Calculated properties

trigonal Ga5Al3Se7S (space group P3m1), at p = 1.5 GPa; HSE06+D3; a 3.697 angstrom; c 31.61 angstrom; theoretical density 4.502 g cm⁻³; avg. NN distance rNN 2.422 angstrom; minimum distance from Se to its nearest neighbors 2.420 angstrom; distance from Se to its farthest first-shell neighbor 2.439 angstrom
tetragonal FePt6Ni (space group P4/mmm); PBEsol; a 5.432 angstrom; c 7.663 angstrom; theoretical density 18.88 g cm⁻³; avg. NN distance rNN 2.712 angstrom; minimum distance from Fe to its nearest neighbors 2.711 angstrom; distance from Fe to its farthest first-shell neighbor 2.716 angstrom
rhombohedral ZnMn2CrO6 (space group R3); PBEsol; a 4.940 angstrom; c 13.53 angstrom; theoretical density 5.629 g cm⁻³; avg. NN distance rNN 1.920 angstrom
stannite copper zinc germanium sulfide (space group I-42m); r2SCAN; a 5.279 angstrom; c 10.62 angstrom; theoretical density 4.412 g cm⁻³; avg. NN distance rNN 2.273 angstrom; minimum distance from Ge to its nearest neighbors 2.255 angstrom; distance from Ge to its farthest first-shell neighbor 2.255 angstrom; vs experiment: a = 5.342 Å (reported as stannite, Cu/Zn disorder likely, X-ray diffraction), density = 4.354 g/cm³ (stannite, 300 K, X-ray)
tetragonal YFe2Ge2 (space group I4/mmm); PBEsol; a 3.951 angstrom; theoretical density 7.418 g cm⁻³; avg. NN distance rNN 2.462 angstrom; minimum distance from Fe to its nearest neighbors 2.308 angstrom; distance from Fe to its farthest first-shell neighbor 2.308 angstrom; vs experiment: a = 3.968, c = 10.463 Å (ThCr2Si2-type tetragonal, X-ray powder diffraction refinement)
LuSe2 (space group Pmmn); PBEsol; a 3.963 angstrom; cell length b 3.963 angstrom; c 8.079 angstrom; theoretical density 8.713 g cm⁻³; avg. NN distance rNN 2.852 angstrom; minimum distance from Lu to its nearest neighbors 2.877 angstrom
cubic perovskite sodium niobate, at p = 2 GPa; HSE06; a 3.920 angstrom; theoretical density 4.518 g cm⁻³; avg. NN distance rNN 2.122 angstrom; minimum distance from Na to its nearest neighbors 2.772 angstrom; distance from Na to its farthest first-shell neighbor 2.772 angstrom; relative volume change -0.941 %; vs experiment: NaNbO3 (Pm-3m) at ambient pressure: a = 3.94 Å (diffraction); NaNbO3 (orthorhombic, Pbcm) at ambient pressure: density = 4.55 g/cm³
cubic TiAl7 (space group Fm-3m); r2SCAN; a 7.979 angstrom; theoretical density 3.096 g cm⁻³; avg. NN distance rNN 2.821 angstrom; minimum distance from Al to its nearest neighbors 2.821 angstrom; distance from Al to its farthest first-shell neighbor 2.821 angstrom
Cr2TiNbN4 (space group P2/m), spins parallel; PBEsol; a 4.954 angstrom; cell length b 3.012 angstrom; c 5.231 angstrom; theoretical density 6.828 g cm⁻³; avg. NN distance rNN 2.066 angstrom
cubic Cs3SO4H (space group P-43m), uniaxial strain ∥ [111]: +2%; HSE06; a 6.032 angstrom; theoretical density 3.752 g cm⁻³; avg. NN distance rNN 2.158 angstrom; minimum distance from O to its nearest neighbors 1.476 angstrom; distance from O to its farthest first-shell neighbor 1.476 angstrom; avg. transverse strain εT -0.516 %
orthorhombic VSe (vanadium monoselenide) (space group Cmcm); r2SCAN; a 3.842 angstrom; cell length b 6.371 angstrom; c 6.035 angstrom; theoretical density 5.841 g cm⁻³; avg. NN distance rNN 2.637 angstrom
CrWB8 (space group Pmn21), at 4 GPa; r2SCAN; a 2.908 angstrom; cell length b 11.20 angstrom; c 4.835 angstrom; theoretical density 6.798 g cm⁻³; avg. NN distance rNN 1.826 angstrom; minimum distance from B to its nearest neighbors 1.711 angstrom
BaAlAsPO8 (space group P3m1); r2SCAN; a 5.190 angstrom; c 7.286 angstrom; theoretical density 3.890 g cm⁻³; avg. NN distance rNN 1.728 angstrom; minimum distance from As to its nearest neighbors 1.662 angstrom; distance from As to its farthest first-shell neighbor 1.673 angstrom
orthorhombic Mn3FeCo2Ni6 (space group Pmm2); PBEsol; a 3.544 angstrom; cell length b 4.903 angstrom; c 7.401 angstrom; theoretical density 8.918 g cm⁻³; avg. NN distance rNN 2.425 angstrom; minimum distance from Co to its nearest neighbors 2.384 angstrom
tetragonal Ga3BP4 (space group P-4m2), chemically ordered, Pmm2; r2SCAN; a 3.667 angstrom; c 10.66 angstrom; theoretical density 3.984 g cm⁻³; avg. NN distance rNN 2.242 angstrom
tetragonal HfZrPt12In2 (space group I4/mmm), biaxially strained by +1.5% in the (110) plane; r2SCAN; a 5.680 angstrom; c 16.24 angstrom; theoretical density 18.02 g cm⁻³; avg. NN distance rNN 2.810 angstrom; minimum distance from In to its nearest neighbors 2.840 angstrom; distance from In to its farthest first-shell neighbor 2.913 angstrom
orthorhombic IrNiPd4 (space group Amm2), biaxially strained by +0.75% in the (001) plane; PBEsol; a 4.477 angstrom; cell length b 2.719 angstrom; c 13.82 angstrom; theoretical density 13.36 g cm⁻³; avg. NN distance rNN 2.648 angstrom; minimum distance from Ir to its nearest neighbors 2.680 angstrom
trigonal Ag2CuIn (space group P3m1), at p = 8 GPa; r2SCAN; a 2.905 angstrom; c 8.890 angstrom; theoretical density 10.07 g cm⁻³; avg. NN distance rNN 2.709 angstrom; minimum distance from In to its nearest neighbors 2.715 angstrom; distance from In to its farthest first-shell neighbor 2.945 angstrom
monoclinic Ag2Te2S (space group C2/m), uniaxial strain ∥ [010]: -1.5%; r2SCAN; a 17.56 angstrom; cell length b 4.261 angstrom; c 7.282 angstrom; theoretical density 6.135 g cm⁻³; avg. NN distance rNN 2.557 angstrom; minimum distance from S to its nearest neighbors 2.429 angstrom
monoclinic Ag2InNiF8 (space group P2/m); rev-vdW-DF2; a 5.181 angstrom; cell length b 6.466 angstrom; c 5.198 angstrom; theoretical density 5.162 g cm⁻³; avg. NN distance rNN 2.035 angstrom; β angle of the conventional unit cell 91.27 °
rhombohedral Fe2Sb3 (space group R-3c); PBEsol; a 6.360 angstrom; c 16.04 angstrom; theoretical density 8.455 g cm⁻³; avg. NN distance rNN 2.499 angstrom; minimum distance from Fe to its nearest neighbors 2.499 angstrom; distance from Fe to its farthest first-shell neighbor 2.572 angstrom
Ru2Co5 (space group R-3m); r2SCAN; a 2.585 angstrom; c 43.20 angstrom; theoretical density 9.901 g cm⁻³; avg. NN distance rNN 2.511 angstrom
triclinic C2F6Hg2O6Se2 (space group P-1), at p = 1.5 GPa; HSE06+D3; a 5.143 angstrom; cell length b 5.389 angstrom; c 9.737 angstrom; theoretical density 4.951 g cm⁻³; avg. NN distance rNN 1.554 angstrom; mean distance between the selenium site and the 3 closest atoms 1.628 angstrom
TiPt3Al5 (space group Imm2); r2SCAN; a 4.219 angstrom; cell length b 12.51 angstrom; c 5.949 angstrom; theoretical density 8.126 g cm⁻³; avg. NN distance rNN 2.560 angstrom
monoclinic Li2GeTe3 (space group Cm), chemically ordered, Imm2; PBEsol; a 7.692 angstrom; cell length b 13.01 angstrom; c 4.256 angstrom; theoretical density 4.394 g cm⁻³; avg. NN distance rNN 2.613 angstrom
tetragonal Nb3Au2 (space group I4/mmm), biaxially strained by -1% in the (001) plane; r2SCAN; a 3.366 angstrom; c 15.44 angstrom; theoretical density 12.77 g cm⁻³; avg. NN distance rNN 2.831 angstrom; minimum distance from Au to its nearest neighbors 2.831 angstrom; distance from Au to its farthest first-shell neighbor 3.366 angstrom; vs experiment: unstrained Nb3Au2 (I4/mmm): a = 3.38, c = 15.18 Å (diffraction)
trigonal Mg2Pb3SnS6 (space group P3m1); PBEsol; a 3.969 angstrom; c 19.87 angstrom; theoretical density 6.009 g cm⁻³; avg. NN distance rNN 2.800 angstrom
YSF (space group P63/mmc); HSE06; a 4.037 angstrom; c 16.75 angstrom; theoretical density 3.933 g cm⁻³; avg. NN distance rNN 2.534 angstrom; vs experiment: a = 4.051, c = 16.67 Å (diffraction), density = 3.97 g/cm³ (hexagonal β, X-ray density)
monoclinic C6H7N3OS (space group P21/c), at p = 1 GPa; HSE06+D3; a 11.05 angstrom; cell length b 5.379 angstrom; c 11.99 angstrom; theoretical density 1.593 g cm⁻³; avg. NN distance rNN 1.144 angstrom; minimum distance from O to its nearest neighbors 1.251 angstrom
triclinic Mg2MnTeO6 (space group P1), magnetic configuration: parallel; PBEsol; a 5.203 angstrom; cell length b 5.203 angstrom; c 5.556 angstrom; theoretical density 4.958 g cm⁻³; avg. NN distance rNN 1.985 angstrom
tetragonal CsV2S2O (space group P4/mmm); r2SCAN; a 3.967 angstrom; c 7.581 angstrom; theoretical density 4.383 g cm⁻³; avg. NN distance rNN 2.433 angstrom; vs experiment: a = 3.946, c = 7.479 Å (X-ray diffraction)
trigonal V3Mo2Cr4 (space group P-3m1); r2SCAN; a 4.171 angstrom; c 7.688 angstrom; theoretical density 7.924 g cm⁻³; avg. NN distance rNN 2.517 angstrom; minimum distance from Mo to its nearest neighbors 2.545 angstrom; distance from Mo to its farthest first-shell neighbor 2.941 angstrom